{"compound": "Pt3Cu5", "space_group": "Cmmm", "method": "r2SCAN meta-GGA", "calculated density [g/cc]": 14.35, "mean NN distance [Å]": 2.599, "cell length a [Å]": 7.252, "b-axis length [Å]": 7.603, "cell length c [Å]": 3.791, "⟨d_NN⟩ (Cu site, 12-fold coordination) [Å]": 2.642}
{"compound": "CuInSbO4", "space_group": "Imma", "method": "r2SCAN meta-GGA", "calculated density [g/cc]": 6.372, "mean NN distance [Å]": 2.144, "cell length a [Å]": 6.383, "b-axis length [Å]": 6.557, "cell length c [Å]": 9.069, "average distance from the O site to its first coordination shell [Å]": 2.138}
{"compound": "Hf2SnV2S10", "space_group": "P-3m1", "method": "r2SCAN+rVV10", "calculated density [g/cc]": 4.824, "mean NN distance [Å]": 2.482, "cell length a [Å]": 3.521, "cell length c [Å]": 28.79, "⟨d_NN⟩ (S site, 3-fold coordination) [Å]": 2.482}
{"compound": "VIr2Zn", "space_group": "P4/mmm", "method": "DFT (PBEsol)", "calculated density [g/cc]": 15.36, "mean NN distance [Å]": 2.609, "cell length a [Å]": 2.793, "cell length c [Å]": 6.942, "⟨d_NN⟩ (V site, 12-fold coordination) [Å]": 2.657}
{"compound": "rock salt LiH", "method": "DFT (PBEsol)", "calculated density [g/cc]": 0.837, "mean NN distance [Å]": 1.990, "cell length a [Å]": 3.980, "⟨d_NN⟩ (Li site, 6-fold coordination) [Å]": 1.990, "expt.": "density = 0.775 g/cm³ (298 K, X-ray lattice constant), a = 4.07 Å (rock-salt, single crystal, 298 K, deuteride, 6LiD isotopic composition, x-ray diffraction)"}
{"compound": "InGa3B3As7", "space_group": "R3m", "method": "DFT (PBEsol)", "calculated density [g/cc]": 5.416, "mean NN distance [Å]": 2.231, "cell length a [Å]": 3.763, "cell length c [Å]": 66.05, "⟨d_NN⟩ (B site, 4-fold coordination) [Å]": 2.210}
{"compound": "Sn5Ge3O8", "space_group": "P4mm", "system": "P4mm-ordered, unlike-pair fraction 33%", "method": "r2SCAN+rVV10", "calculated density [g/cc]": 6.151, "mean NN distance [Å]": 2.143, "cell length a [Å]": 3.713, "cell length c [Å]": 18.40}
{"compound": "Ag3TiF7", "space_group": "Cm", "method": "DFT (PBEsol)", "calculated density [g/cc]": 5.313, "mean NN distance [Å]": 1.987, "cell length a [Å]": 8.704, "b-axis length [Å]": 7.143, "cell length c [Å]": 6.009, "conventional-cell β [deg]": 122.4}
{"compound": "Mn4FePt3", "space_group": "Pmmm", "method": "DFT (PBEsol)", "calculated density [g/cc]": 13.18, "mean NN distance [Å]": 2.562, "cell length a [Å]": 3.224, "b-axis length [Å]": 4.116, "cell length c [Å]": 8.172, "average distance from the Pt site to its first coordination shell [Å]": 2.704}
{"compound": "Pb2B2SiO7", "space_group": "P-42_1m", "method": "r2SCAN meta-GGA", "calculated density [g/cc]": 6.892, "mean NN distance [Å]": 1.670, "cell length a [Å]": 7.238, "cell length c [Å]": 5.300, "⟨d_NN⟩ (Pb site, 8-fold coordination) [Å]": 2.626}
{"compound": "Ta2Hf3CrN6", "space_group": "C2/m", "method": "r2SCAN meta-GGA", "calculated density [g/cc]": 13.02, "mean NN distance [Å]": 2.174, "cell length a [Å]": 15.39, "b-axis length [Å]": 3.023, "cell length c [Å]": 5.663, "conventional-cell β [deg]": 90.22}
{"compound": "Mn2AlGaGe2", "space_group": "Imma", "system": "alternating spin-up and spin-down (110) planes", "method": "DFT (PBEsol)", "calculated density [g/cc]": 6.621, "mean NN distance [Å]": 2.513}
{"compound": "MnRuP", "space_group": "P-62m", "method": "r2SCAN meta-GGA", "remark": "not the ground state", "calculated density [g/cc]": 7.750, "mean NN distance [Å]": 2.428, "cell length a [Å]": 6.295, "cell length c [Å]": 3.502, "⟨d_NN⟩ (Ru site, 4-fold coordination) [Å]": 2.380, "expt.": "a = 6.257, c = 3.523 Å (hexagonal Fe2P-type, 300 K, synchrotron powder XRD)"}
{"compound": "La2Cu3Al4Ge", "space_group": "P-4m2", "method": "r2SCAN meta-GGA", "calculated density [g/cc]": 5.687, "mean NN distance [Å]": 2.639, "cell length a [Å]": 4.304, "cell length c [Å]": 10.23, "average distance from the Cu site to its first coordination shell [Å]": 2.513}
{"compound": "CaLu2O4", "space_group": "Fd-3m", "method": "HSE06 hybrid DFT", "calculated density [g/cc]": 7.146, "mean NN distance [Å]": 2.245, "cell length a [Å]": 9.450, "⟨d_NN⟩ (Lu site, 6-fold coordination) [Å]": 2.240, "expt.": "CaLu2O4 (CaFe2O4 type, Pnma): density = 8.09 g/cm³ (single crystal, X-ray diffraction)"}
{"compound": "SrCaNI", "space_group": "P6_3mc", "method": "HSE06 hybrid DFT", "calculated density [g/cc]": 4.489, "mean NN distance [Å]": 2.753, "cell length a [Å]": 3.899, "cell length c [Å]": 15.09, "closest interatomic contact involving calcium [Å]": 2.540}